crystal	space group	case	functional	remark	result	lab value
Tl2SeCl4Br2	I4/mmm	-1.5% biaxial strain in the (001) plane	r2SCAN	-	electron band mass 0.50 m_0	-
defect chalcopyrite manganese selenogallate	-	+1% uniaxial deformation along [001]	N12	-	onset energy of strong light absorption (abs. coeff. 10/μm) 2.200 eV; power reflection coefficient at 589 nm 32.32 %; index of refraction n for 589 nm light 3.608; extinction coefficient k at 589 nm 0.298; index of refraction n for 193 nm light 1.960; extinction coefficient k at 193 nm 1.893	-
In₂ZnSiO₄	C2/m	biaxially strained by +3% in the (001) plane	r2SCAN	-	calculated band gap 0.00 eV	-
NbMn3Ga2C2	P3m1	spins alternating (11-20) planes	SOGGA	-	net spin moment 0.00 Bohr magnetons per atom	-
Zr₂CrMnCo₂	Cmcm	biaxially strained by +3% in the (100) plane	HSEsol	-	net spin moment 1.16 Bohr magnetons per atom	-
Na₃VTe₄	R3m	-	BEEF-vdW	without LO-TO splitting	highest phonon wavenumber at q = 0 (without LO–TO splitting) 268 cm^-1	-
M'-yttrium orthotantalate	-	-	HSE06@PBE	-	calculated band gap 5.96 eV	band gap = 5.1 eV (powder, absorption edge and luminescence excitation)
Cu₂MnSiS₃Se	Cm	under 7.5 GPa pressure	PBEsol	-	net spin moment 0.62 Bohr magnetons per atom	-